{"formula": "MgHgSe2", "sg": "I-42d", "case": "+1% uniaxial strain along [001]", "xc": "PET-OMat-S (machine-learned potential)", "remark": "without LO-TO splitting", "maximum zone-center phonon frequency (no LO-TO splitting) [cm-1]": 273}
{"formula": "CdZnPbO₄", "sg": "Imma, no. 74", "xc": "r2SCAN", "remark": "without LO-TO splitting", "maximum zone-center phonon frequency (no LO-TO splitting) [cm-1]": 554}
{"formula": "ZnAl2HfO6", "sg": "R3", "xc": "MACE-MPA-0 (machine-learned potential)", "cell volume per atom [Å^3/atom]": 10.0}
{"formula": "Ga₂AlBAs₄", "sg": "R3m, no. 160", "xc": "AM05", "calculated minimum vertical band gap [eV]": 0.199}
{"formula": "CaSc₂ZrO₆", "sg": "R3, no. 146", "case": "under +2.4% shear between [112̄0] and [0001]", "xc": "HSE06", "calculated minimum vertical band gap [eV]": 6.187}
{"formula": "Bi2Te3-type In2Te3", "sg": "R-3m", "case": "-2.4% uniaxial strain along [0001]", "lab value": "unstrained In2Te3 (F-43m): volume 35.18 Å³/atom (diffraction)", "xc": "r²SCAN+D3(BJ)", "cell volume per atom [Å^3/atom]": 30.5}
{"formula": "La₄SnSe₃", "sg": "I4/mmm, no. 139", "case": "under uniaxial strain of +1.6% in the [100] direction", "xc": "HISS", "cell volume per atom [Å^3/atom]": 30.6}
{"formula": "Rb₂BiSbO₄", "sg": "C2, no. 5", "xc": "BLYP", "remark": "doubtful: it includes the strain energy of another functional's geometry", "ΔH_mix relative to RbSbO₂ (C2/c) and RbBiO₂ (C2/c) [meV/atom]": 1.923}
{"formula": "antifluorite magnesium silicide", "case": "-1% (111) biaxial strain", "lab value": "unstrained Mg2Si (antifluorite, Fm-3m): band gap 0.77 eV (0 K, indirect)", "xc": "HSE06", "calculated VBM–CBM gap [eV]": 0.55}
{"formula": "Zr₄GaSnN₂", "sg": "P6̄m2, no. 187", "xc": "r2SCAN", "phonon-induced electrical resistivity parallel to the basal plane at 300 K [uOhm cm]": 25.33, "phonon-limited electrical resistivity ρ_c at 300 K [uOhm cm]": 66.57, "λ_e-ph": 0.568, "average distance an electron travels between collisions at 300 K [nm]": 4.864}
{"formula": "BaMgB₂O₅", "sg": "C2, no. 5", "case": "+1% (100) biaxial strain", "xc": "AK13", "calculated minimum vertical band gap [eV]": 7.044}
{"formula": "Au4SnSiBi4", "sg": "Pm", "case": "+1.5% biaxial strain in the (001) plane, other dimensions held", "xc": "PBEsol", "frequency of the lowest Γ-point optical mode (negative values denote imaginary frequencies) [cm-1]": 12.44}
{"formula": "high-pressure δ-vanadium pentoxide", "case": "under +1.5% shear between [001] and [010]", "lab value": "unstrained V2O5 (Pmmn): static permittivity 13.84", "xc": "r2SCAN", "static dielectric constant ε_0": 85.8}
{"formula": "La₄N₂O₃", "sg": "C2/m, no. 12", "xc": "PBEsol", "electron band mass [mₑ]": 1.08}
{"formula": "MgGaScSe2Te2", "sg": "C2", "xc": "r²SCAN+rVV10", "ΔH_f [eV/atom]": -1.00}
{"formula": "YAgSe₂", "sg": "C2/m, no. 12", "xc": "PBEsol", "static dielectric constant ε_0": 15.3}
{"formula": "IrGe", "sg": "P2₁3, no. 198", "lab value": "IrGe (Pnma): formation enthalpy -66.2 kJ/mol (by direct synthesis calorimetry)", "xc": "LDA", "ΔH_f [eV/atom]": -0.20}
{"formula": "Sr2YAgSe4", "sg": "P2/m", "xc": "r2SCAN", "electron band mass [mₑ]": 0.46}
{"formula": "Bi2ScAlO6", "sg": "R3", "case": "-0.75% biaxial strain in the (0001) plane", "xc": "r²SCAN+D3(BJ)", "static dielectric constant ε_0": 45.1}
{"formula": "Sn2O3", "sg": "P21/c", "case": "-2.25% biaxial strain in the (001) plane, other dimensions held", "xc": "PBEsol", "frequency of the lowest Γ-point optical mode (negative values denote imaginary frequencies) [cm-1]": 64.10, "direction-averaged optical dielectric constant": 6.840, "static refractive index n(0) averaged over directions": 2.615}
{"formula": "NbW₃", "sg": "P4/mmm, no. 123", "xc": "PET-OMAD-S (machine-learned potential)", "remark": "without LO-TO splitting", "maximum zone-center phonon frequency (no LO-TO splitting) [cm-1]": 251}
{"formula": "ZrIrCu", "sg": "Cmcm", "xc": "PBEsol", "remark": "without LO-TO splitting", "maximum zone-center phonon frequency (no LO-TO splitting) [cm-1]": 237}
{"formula": "WMo5", "sg": "Cmmm", "xc": "PBEsol", "frequency of the lowest Γ-point optical mode (negative values denote imaginary frequencies) [cm-1]": 129.1}
{"formula": "In2Ga2As3Sb", "sg": "P3m1", "case": "+1.6% uniaxial strain along [1-100]", "xc": "GFN1-xTB (tight binding)", "energy relative to the unstrained structure [meV/atom]": 0.851, "tension-positive uniaxial stress [GPa]": 0.765}